DFT (PBE) predicts that Au2RbCs [P4/mmm] has a unit cell dimension a of 4.287 angstrom, a lattice constant c of 8.558 angstrom, a mass per unit volume of 6.463 g/cm³ and an average nearest-neighbour interatomic distance of 3.678 angstrom.
DFT (PBEsol) predicts that Zr2HfN3 [P-6m2] (biaxial ε∥ = -0.5%, (0001) plane) has a unit cell dimension a of 3.132 angstrom, a lattice constant c of 16.31 angstrom, a mass per unit volume of 9.660 g/cm³, an average nearest-neighbour interatomic distance of 2.258 angstrom, a distance from hafnium to the closest atom in its first coordination shell of 2.252 angstrom and a maximum distance from Hf to its first-shell neighbors of 2.255 angstrom.
PET-OMat-S (machine-learned potential) predicts that MoWO5 [Amm2] has a cell volume per atom of 14.1 Å3/atom.
MACE-MPA-0 (machine-learned potential) predicts that InGaAsSb [R3m] has a cell volume per atom of 29.7 Å3/atom.
RPBE predicts that a sheet of CrCl3 has a VBM depth below vacuum of 6.67 eV.
rigid-ion Morse (force field) predicts that ZnMg3O4 [Pm-3m] has a G_VRH of 103.5 GPa, an aggregate Young's modulus Y (VRH) of 258.8 GPa and a total-energy difference E − E_Cmmm of 1.14 meV atom⁻¹.
r²SCANh predicts that V2ZnCdO7 [C2] has a calculated energy gap of 3.57 eV.
r²SCAN+D4 predicts that Ga2PAs [P-4m2] has a calculated energy gap of 1.62 eV. Experiment gives Ga2PAs (alloy, F-43m) a band gap of 2.0 eV (300 K).
DFT (PBEsol) gives Zn5S2Se2Te [R3m] (biaxial ε∥ = -0.8%, (0001) plane) a strain energy per atom of 1.324 meV atom⁻¹ and an average of the two in-plane principal stresses (tension taken as positive) of -1.077 GPa.
DFT (PBE) predicts that Pd2RuMn [Pmmm] (remark: not the ground state) has a density of states N(E) averaged over approximately EF ± 0.2 eV of 1.117 states/eV per atom, an average Fermi velocity of 2.604 10⁵ m/s, a spin polarisation near the Fermi level of 3.61 % and a largest atomic spin magnetic moment of 3.685 Bohr magnetons.
rigid-ion Morse (force field) gives gamma-cobalt(II) orthosilicate (biaxial ε∥ = -0.5%, (001) plane) a strain energy per atom of 0.447 meV atom⁻¹ and an average of the two in-plane principal stresses (tension taken as positive) of -1.493 GPa.
DFT (PBE) predicts that KLiTe2 [P63/mmc] has an enthalpy of formation of -0.69 eV per atom.
DFT (PBE) predicts that SiGe [Pm] (biaxial ε∥ = +2%, (001) plane) has an average of the two in-plane principal stresses (tension taken as positive) of 3.421 GPa.
r2SCAN meta-GGA predicts that SnGaAu4 [R3] (remark: doubtful: it includes the strain energy of another functional's geometry) has an enthalpy of formation of 0.01 eV per atom.
DFT (PBE) gives MgMnSc4Se8 [F-43m] a net magnetic moment μ of 0.36 μ_B/atom.
HSE06@PBE predicts that Ge3Si3N8 [C2] (biaxial ε∥ = +3%, (001) plane) has a calculated energy gap of 3.86 eV.
DFT (PBE) predicts that NaBiHf2O6 [P4mm] (remark: without LO-TO splitting) has an ω_max(Γ) of 789 cm-1.
r2SCAN meta-GGA gives Pd3Ta [Pm-3m] (lattice parameters set to TaRh3 values) a density of states N(E) averaged over approximately EF ± 0.2 eV of 1.478 states/eV per atom and an average Fermi velocity of 2.302 10⁵ m/s.
DFT (PBE) predicts that Ru2Hf3N5 [Immm] has a mass per unit volume of 12.05 g/cm³, an average nearest-neighbour interatomic distance of 2.179 angstrom, a unit cell dimension a of 3.198 angstrom, a length of lattice vector b of 4.430 angstrom, a lattice constant c of 15.71 angstrom and a mean distance between the ruthenium site and the 6 closest atoms of 2.258 angstrom.
TPSS predicts that a 2D form of GaIn5Se6 (+4.8% in-plane biaxial strain) has an electron affinity of 4.97 eV.
DFT (PBEsol) gives ZrCuCsN2 [P-4m2] a cell volume per atom of 19.4 Å3/atom.
r2SCAN meta-GGA gives V6Na3N11 [P4bm] (-3% [100] uniaxial strain, lateral dimensions fixed) a calculated lowest direct bandgap of 1.434 eV.
DFT (PBEsol) gives V2STe2 [P-6m2] (alternating spin-up and spin-down (0001) planes) a net magnetic moment μ of 0.24 μ_B/atom.
PET-OMat-S (machine-learned potential) predicts that HfZrCr4N6 [P3m1] has an enthalpy of formation of -0.87 eV per atom.